DFT results

DFT (PBEsol) predicts that LaBiO₂Se in P2₁/m, #11 has a volume of 20.7 A^3/atom.

hybrid DFT (HSE06) gives SnGe in F-43m a volume of 28.8 A^3/atom.

DFT (PBEsol) gives sodium nickel oxide in P2₁/c, #14 a volume of 9.8 A^3/atom. When NaNiO2 (C2/m) is measured, the volume is 9.98 Å³/atom (diffraction).

PET-MAD-S 1.6 (machine-learned potential) gives Cd2Zn5Te7 in R3m an elastic stiffness coefficient c44 of 16.68 GPa, a ν_VRH of 0.301, a speed of sound (longitudinal, polycrystalline) of 3.534 km s⁻¹, an isotropic aggregate V_S of 1.887 km s⁻¹ and a Θ_D (elastic) of 201.2 K.

hybrid DFT (HSE06) gives As₂S₂Te in R3m, #160 a calculated smallest direct gap of 1.257 eV.

DFT (LDA) predicts that Ta₃Nb₃As₃Sb₂P in C2, #5 has a volume of 17.8 A^3/atom.

hybrid DFT (HSE06) gives tellurium in R3̄, #148 (under 1.5 GPa) a calculated smallest direct gap of 1.150 eV. Experiment gives Te (P3221) at ambient pressure a band gap of 0.33 eV (single crystal, 10 K, absorption edge fitted with exciton theory).

DFT (r2SCAN) gives MnFe₂Al in Fm3̄m, #225 (lattice parameters set to MnFe₂Ga values) an electronic density of states near the Fermi level (within about 0.2 eV) of 0.912 states/eV per atom, a ⟨v_F⟩ of 2.657 10⁵ m/s, an electron spin polarization in an energy window around E_F of -46.15 % and a maximum atom-resolved spin moment of 2.715 Bohr magnetons.

PET-MAD-S 1.6 (machine-learned potential) predicts that BaAgAl2Si in Imm2 has a G_VRH of 40.38 GPa, a VRH-averaged elastic modulus E of 98.44 GPa, a ν_VRH of 0.219, a speed of sound (longitudinal, polycrystalline) of 4.794 km s⁻¹, an isotropic aggregate V_S of 2.876 km s⁻¹ and a Θ_D (elastic) of 336.7 K.

DFT (r2SCAN) gives MgCu2Se2 in R-3m a volume of 18.0 A^3/atom.

PBEsol+D3(BJ) predicts that Cs₃RbSe₂ in P4̄m2, #115 (remark: doubtful: it includes the strain energy of another functional's geometry) has a ΔH_f of -1.10 eV per atom.

DFT (LDA) predicts that SrMgZn₂Si₂ in P3̄m1, #164 has an electronic density of states near the Fermi level (within about 0.2 eV) of 0.222 states/eV per atom.

DFT (r2SCAN) predicts that AgAuI₂ in P6₃/mmc, #194 (remark: doubtful) has a directionally averaged hole effective mass (harmonic mean) of 0.862 m_0.

rVV10 predicts that CeHCl₂ in P6₃/mmc, #194 has a volume of 21.9 A^3/atom.

HSEsol predicts that InBNP in R3m, #160 has a volume of 13.5 A^3/atom.

DFT (r2SCAN) gives Ga2Sc2AlN5 in R3m (at 9 GPa) a volume change of -3.533 %.